When PrCuZn [Pnma] is calculated with phonons alone in r2SCAN, at 300 K, the r2SCAN electron mean free path at 300 K, including any spin-orbit correction is 3.0 nm and the phonon-limited electrical resistivity at 300 K (r2SCAN, including any spin-orbit correction) is 74.89 μΩ cm.

When Ho$_{3}$S$_{2}$ [R$\bar{3}$m] is calculated with DFT (r2SCAN), the calculated density is 7.93 g cm⁻³ and the electronic density of states at the Fermi level N(E$_{F}$) is 0.41 per eV per atom.

When Sr$_{2}$CoSi$_{2}$O$_{7}$ [P$\bar{4}$2$_{1}$m] is calculated with r2SCAN+U, the calculated density is 4.01 g cm⁻³ and the decomposition energy (negative if stable) is -17 meV per atom.

We ran r2SCAN+U+rVV10 on Li$_{4}$Co$_{3}$Sn$_{3}$Sb$_{2}$O$_{16}$ [Cm] and found that its B$_{0}$ is 133 GPa.

We ran DFT (r2SCAN) on the (02$\bar{2}$1) facet of Zr$_{3}$TaFe$_{8}$ [R3m] and found that its surface energy per unit area is 2.5 J/m2.

We ran PBE0 on SrZnB$_{2}$O$_{5}$ [C2] and found that its computed energy band gap is 6.2 eV.

When La$_{3}$Te [Pnma] is calculated with DFT (r2SCAN), the computed energy band gap is 0.0 eV.

We ran DFT (r2SCAN) on potassium indium tungstate (KInW$_{2}$O$_{8}$) [P$\bar{3}$m1] and found that its high-frequency dielectric constant ε$_{∞}$ (r2SCAN) is 2.82.

When HfSnO4 [P2/c] is calculated with hybrid DFT (HSE06), the ΔH$_{f}$ is -2.6 eV per atom.

When NbCoGe [F-43m] is calculated with DFT (r2SCAN) (remark: without LO-TO splitting), the highest optical phonon frequency at Γ is 280 cm^-1.

When lithium tellurate (Li$_{2}$TeO$_{4}$) [P4$_{1}$22] is calculated with DFT (r2SCAN), the magnetization M is 0.0 μB/atom.

We ran DFT (r2SCAN) on the (10-11) surface of Ti3Co4Zn [R-3m] and found that its workfunction is 4.2 eV.

When BaSn2 [P-3m1] is calculated with DFT (r2SCAN), the ΔH$_{f}$ is -0.7 eV per atom.

We ran DFT (r2SCAN) on YMgZn$_{2}$ [Fm$\bar{3}$m] (spin-orbit: if heavy) and found that its ρ$_{ph}$(300 K) along the best-conducting direction (r2SCAN, SOC-corrected where applicable) is 11.40 μΩ cm, its r2SCAN electrical resistivity anisotropy ratio (max/min, including any SOC correction) is 1.00, its r2SCAN Ziman electron-phonon resistivity at 77 K, SOC-corrected where applicable is 2.03 μΩ cm, its relative increase in electron-phonon resistivity with temperature at 300 K in r²SCAN (spin-orbit correction included, if any) is 0.355 % per K, its r2SCAN Drude scattering time τ of electrons at 300 K, including any SOC correction is 13.4 fs and its plasma frequency (r2SCAN, with any SOC correction) is 5.65 eV.

We ran the Bethe-Salpeter equation for an X-ray absorption spectrum (on r2SCAN's bands) on ThTa$_{2}$O$_{7}$ [C2/m] (remark: at one of O's 7 sites) and found that its X-ray absorption cross section at the first maximum of the oxygen K edge from the Bethe–Salpeter equation is 2.18 Mb.

We ran r2SCAN with the gap of HSE06, with independent particles on NiTaO$_{4}$ [I4$_{1}$md] and found that its imaginary part of the film's refractive index at 365 nm is 0.69 and its film refractive index at 365 nm is 2.19.

When half-Heusler ZrIrAs is calculated with DFT (r2SCAN), the calculated density is 10.37 g cm⁻³, the decomposition energy (negative if stable) is -44 meV per atom and the cohesive energy E$_{c}$ is 6.29 eV per atom.

In experiments on Li2MgGeO4 (Pmn21), the band gap is 5.47 eV (orthorhombic Pmn2_1, powder, 300 K, diffuse reflectance spectroscopy). We ran hybrid DFT (HSE06) on lithium magnesium germanate (Li$_{2}$MgGeO$_{4}$) [Pmn2$_{1}$] and found that its computed E$_{g}$^dir is 5.81 eV.

When Sr3Ni7N4 [Immm] is calculated with DFT-PBEsol, the minimum plasma energy ħω_p over all directions is 0.41 eV, the maximum plasma frequency over all directions is 3.12 eV, the unscreened plasma frequency along a is 2.04 eV, the Drude plasma frequency for E ∥ b is 3.12 eV, the plasma frequency for light polarized along c is 0.41 eV and the rms electron velocity at the Fermi level is 1.91 10⁵ m/s.

We ran r2SCAN, for the best-conducting or the mean polarisation on Pr$_{3}$SnN [Pm$\bar{3}$m] (remark: above a zero of ε1 at 0.77 eV that is too damped to count) and found that its first plasmon energy E$_{p}$ (best-conducting or mean polarisation) is 6.40 eV.

When ErMnAl [Imma] is calculated with phonons alone in PBEsol, with the spins held in order, at 300 K (remark: relaxed again to a volume 9% smaller than its try's), the electronic mean free path ℓ (300 K, phonon scattering only) is 2.6 nm and the phonon contribution to the electrical resistivity at 300 K is 60.15 μΩ cm.

When Y$_{3}$Cu$_{2}$ [P4/mbm] is calculated with r2SCAN+rVV10, the cell volume per atom is 23 Å^3/atom.

When AgNbS$_{2}$ [P6$_{3}$/mmc] is calculated with r2SCAN+rVV10, the calculated density is 5.83 g cm⁻³, the decomposition energy (negative if stable) is -12 meV per atom, the cohesive energy E$_{c}$ is 4.97 eV per atom and the electronic density of states at the Fermi level N(E$_{F}$) is 0.10 per eV per atom.

We ran DFT (r2SCAN) on HfNi$_{4}$P$_{2}$ [P4$_{2}$/mnm] and found that its shear elastic modulus is 87 GPa and its Young modulus is 230 GPa.

When MgSnAsP [I2$_{1}$2$_{1}$2$_{1}$] is calculated with DD-r2SCANH with spin-orbit coupling, the computed energy band gap is 1.8 eV.

We ran hybrid DFT (HSE06) on Ba3Si4P6 [P21/m] and found that its computed energy band gap is 1.1 eV.

As measured, In0.5Ga0.5P (R3m) has a band gap of 1.8 eV (CuPt-ordered, 298 K, spontaneously ordered sample, approximate value). When CuPt-type In$_{0.5}$Ga$_{0.5}$P is calculated with HSE06+D3, the computed E$_{g}$^dir is 1.68 eV, the calculated density is 4.61 g cm⁻³ and the decomposition energy (negative if stable) is 40 meV per atom.

When K$_{3}$B$_{5}$O$_{8}$(OH)$_{2}$ [Fdd2] is calculated with r2SCANh, the optical permittivity ε$_{opt}$ is 2.21, the lowest zone-centre optical mode frequency is 41 cm^-1 and the highest Γ-point phonon frequency including LO–TO splitting is 2210 cm^-1.

When the (001) facet of W$_{3}$Mo$_{4}$ [I4/mmm] is calculated with DFT (r2SCAN), the surface energy per unit area is 3.5 J/m2.

When ordered Mg$_{0.75}$Hg$_{0.25}$Se [I$\bar{4}$2m] is calculated with G0W0 with spin-orbit coupling, the computed energy band gap is 3.0 eV.

When Sc$_{4}$BiS$_{2}$ [Cmcm] is calculated with DFT (r2SCAN), the ω$_{p}$,mid/ω$_{p}$,max (principal values) is 0.84, the integrated solar absorptance A$_{sol}$ of an optically flat surface is 50 %, the T$_{vis}$ (daylight, 10 nm thick film) is 41 %, the plasmonic figure of merit −ε′/ε″ at 633 nm is 0.03, the R(633 nm) is 48 % and the reflectance difference between polarizations at 633 nm is 4 points.

When Zr$_{4}$C$_{3}$N [R$\bar{3}$m] is calculated with DFT (r2SCAN), the ΔH$_{f}$ is -1.3 eV per atom.